DFT results

## Rh2O3(II)-type aluminum(III) oxide
MACE-MPA-0 (machine-learned potential) results
atomic volume: 8.5 Å³ per atom
measured: Al2O3 (R-3c): volume 8.50 Å³/atom (diffraction)

## VTiP2Te6 [C2]
rVV10 results
atomic volume: 29.1 Å³ per atom

## HgCo2Ti [Fm-3m]
PBE results
atomic volume: 13.9 Å³ per atom

## CuAu2 [P-3m1]
EAM (force field) results
atomic volume: 14.9 Å³ per atom

## thortveitite-type magnesium diarsenate [C2/m]
PBE results
atomic volume: 12.3 Å³ per atom
measured: volume 11.77 Å³/atom (diffraction)

## 1T-titanium(IV) selenide
LDA results
atomic volume: 19.7 Å³ per atom
measured: volume 21.60 Å³/atom (diffraction)

## ordered Sn0.5Si0.25Ge0.25O2 [Pmmm]
SevenNet-0+D3(BJ) (machine-learned potential) results
atomic volume: 10.6 Å³ per atom

## ordered In0.4Ga0.4Al0.2P [R3m]
PBEsol results
atomic volume: 22.2 Å³ per atom

## ordered Sc0.5In0.5N [P4/mmm]
PBE results
atomic volume: 12.3 Å³ per atom

## BaRhAgAs2 [I-4m2]
PET-MAD-S 1.6 (machine-learned potential) results
atomic volume: 22.6 Å³ per atom

## Al2Ga2GeO8 [C2/m]
PBEsol results
atomic volume: 10.3 Å³ per atom

## NaAg2Cu3Cl6 [P31m]
GFN1-xTB (tight binding) results
atomic volume: 23.1 Å³ per atom

## ordered Hf0.5Zr0.5S2 [Pc]
PBEsol results
atomic volume: 19.3 Å³ per atom

## lanthanum yttriate [P2/m]
SevenNet-l3i5 (machine-learned potential) results
atomic volume: 15.3 Å³ per atom

## Ni3Fe2 [Immm]
PBE results
atomic volume: 11.3 Å³ per atom

## ordered InP0.5As0.25Sb0.25 [Cm]
PBEsol results
atomic volume: 28.3 Å³ per atom

## Zintl phase sodium thallide
PBEsol results
atomic volume: 26.2 Å³ per atom
measured: volume 26.19 Å³/atom (diffraction)

## PdNiSi2 [P21]
MACE-MPA-0 (machine-learned potential) results
atomic volume: 12.7 Å³ per atom

## Au2P3TeI2 [Pm]
PET-OMat-S (machine-learned potential) results
atomic volume: 27.1 Å³ per atom

## ordered Cd0.2Zn0.8Se [I-4m2]
optB88-vdW results
atomic volume: 25.0 Å³ per atom

## ordered ZnS0.25Se0.5Te0.25 [P3m1]
MACE-MPA-0 (machine-learned potential) results
atomic volume: 24.3 Å³ per atom

## Pd3ZrCu4 [Im-3m]
EAM (force field) results
atomic volume: 14.3 Å³ per atom

## CuSeO4 [Cmcm]
PBEsol results
atomic volume: 11.9 Å³ per atom

## nickel thiogallate [P-3m1]
rev-vdW-DF2 results
atomic volume: 19.4 Å³ per atom

## NiPdGe2 [Pmn21]
MACE-MPA-0 (machine-learned potential) results
atomic volume: 15.2 Å³ per atom

## pyrochlore lanthanum zirconium oxide
r2SCAN results
atomic volume: 14.4 Å³ per atom
measured: volume 14.35 Å³/atom (diffraction)

## SnSSe [Pm]
SevenNet-l3i5+D3(BJ) (machine-learned potential) results
atomic volume: 24.5 Å³ per atom

## TaHfSi2 [R-3m]
PBEsol results
atomic volume: 17.6 Å³ per atom

## Pb4Te3S [Pm-3m]
PBE results
atomic volume: 33.6 Å³ per atom

## ZnCuH3 [Pm-3m]
RPBE results
atomic volume: 9.1 Å³ per atom

## FeAl3Co4 [Im-3m]
PBE results
atomic volume: 11.6 Å³ per atom

## In3PAsBi [C2]
PBEsol results
atomic volume: 30.2 Å³ per atom